DFT results

Crystal, Space group, Functional, Remark, Cell volume per atom [Å³ per atom], measured
Cs2Hg2Br2I3Cl, Pm, HSE06 hybrid DFT, doubtful: it relaxed to a cell whose proportions differ from the given one's by over 8%, 48.8, -
ZnCdAc4O8, Cmmm, r2SCAN meta-GGA, -, 15.8, -
V4Pd4AgAu3, C2, DFT (PBEsol), doubtful, 14.6, -
caesium tin bromide, P4/mbm, HSE06 hybrid DFT, -, 39.8, -
Lu3ScC3, Cc, DFT (PBEsol), -, 14.7, -
TbNiAl2, Cmcm, PET-OMat-S (machine-learned potential), -, 17.9, -
HfTi4C5, I4/m, MACE-MPA-0 (machine-learned potential), -, 10.7, -
MgAgPdZn, Pmmm, PET-OMat-S (machine-learned potential), -, 16.1, -
GeSnO4, P21/c, MACE-MPA-0 (machine-learned potential), -, 11.1, -
La3GeN, P4/mbm, PET-OMat-S (machine-learned potential), -, 25.4, -
WC-type niobium(III) nitride, -, r2SCAN meta-GGA, -, 10.9, volume = 10.44 Å³/atom (diffraction)
Sr2Pd2CuGe3, Pm, HSE06 hybrid DFT, -, 21.2, -